We ran DFT (r2SCAN) on NaNi34Zn23GaGe5 in No. 65 and found that its atomic volume is 11.7 Å³/atom.
When Hf11Sn2N10 in No. 187 is calculated with DFT (r2SCAN), the weighted surface energy of the Wulff shape is 0.76 J m-2, the surface area fraction of the dominant form on the equilibrium crystal shape is 71 %, the degree of flatness of the equilibrium particle shape is 5.41, the elongation of the equilibrium crystal shape is 1, the sphericity of the Wulff shape is 0.60 and the E_form (5 nm NP) is -1.522 eV/atom.
We ran r2SCAN+D4 on HfMo6S14Cl12 in No. 164 and found that its formation energy from the elements is -1.06 eV/atom.
We ran DFT (r2SCAN) on GaAlTe2 in No. 187 and found that its r2SCAN-calculated ε_inf is 8.26.
We ran DFT (r2SCAN) on the Ti3Cr2Ge3(11-22) surface in No. 193 and found that its γ_surf is 1.61 J m-2.
When GaAl3O6 in No. 8 is calculated with hybrid DFT (HSE06), the calculated lowest direct bandgap is 4.76 eV, the mass per unit volume is 4.27 g/cm^3 and the energy above the convex hull of competing phases is 38 meV atom⁻¹. Measurements on GaAl3O6 (alloy, R-3c) find a band gap of 7.88 eV (film, XPS energy-loss onset).
When the CoGa2Al(131) surface in No. 63 is calculated with DFT (r2SCAN), the work function is 4.40 eV.
We ran r2SCAN+U+rVV10 on TiSnF8 in No. 4 and found that its incompressibility is 18 GPa.
We ran hybrid DFT (HSE06) on AsSeBr in No. 14 and found that its calculated Eg is 2.30 eV.
We ran DFT (r2SCAN) on SrCaCdF6 in No. 44 and found that its atomic volume is 14.2 Å³/atom.
When the rutile GeO2(110) surface is calculated with DFT (r2SCAN), the VBM depth below vacuum is 8.15 eV.
We ran DFT (r2SCAN) on the Ni2Pt7(015) surface in No. 71 and found that its work function is 5.22 eV.
When Ba3Lu2O6 in No. 139 is calculated with hybrid DFT (HSE06), the calculated lowest direct bandgap is 3.87 eV and the calculated Eg^SOC is 3.87 eV.
When LiCuZn4Al2O8 in No. 6 is calculated with DFT (r2SCAN), the elastic shear modulus is 46 GPa and the modulus of elasticity is 122 GPa.
We ran DFT (r2SCAN) on CaLaSnSbO7 in No. 74 and found that its incompressibility is 166 GPa.
We ran G0W0 from r2SCAN on Rb2LuScO4 in No. 51 and found that its quasi-particle gap from single-shot GW is 5.97 eV.
When the (001) surface of YNi3P3 in I4/mmm is calculated with DFT (r2SCAN) (remark: on (001), next to P), the r2SCAN dissociative adsorption energy of H2S (adjacent fragments) is -1.11 eV.
When PtZn2Ga in No. 123 is calculated with r2SCAN+rVV10, the elastic shear modulus is 42 GPa and the modulus of elasticity is 114 GPa.
We ran DFT-PBEsol on Li11Ti24N36 in Pmmm and found that its incompressibility is 217 GPa.
We ran r2SCAN+rVV10 on the Pb8Bi9Te9(11-1) surface in No. 12 and found that its work function is 3.98 eV.
When the Na3As(210) surface in No. 225 is calculated with r2SCAN+rVV10, the γ_surf is 0.51 J m-2.
We ran r2SCAN+rVV10 on CsHf6Te2Se2 in No. 115 and found that its formation energy from the elements is -0.91 eV/atom.
We ran DFT (r2SCAN) on AuAl in No. 12 and found that its mass per unit volume is 10.48 g/cm^3, its energy above the convex hull of competing phases is 56 meV atom⁻¹, its cohesive energy is 3.86 eV/atom and its DOS at the Fermi level is 0.25 per eV per atom. Experiment gives AuAl (monoclinic B31, P21/m) a density of 10.7 g/cm³.
We ran DFT-PBEsol on Ni3Al2Sb2 in No. 166 and found that its incompressibility is 63 GPa.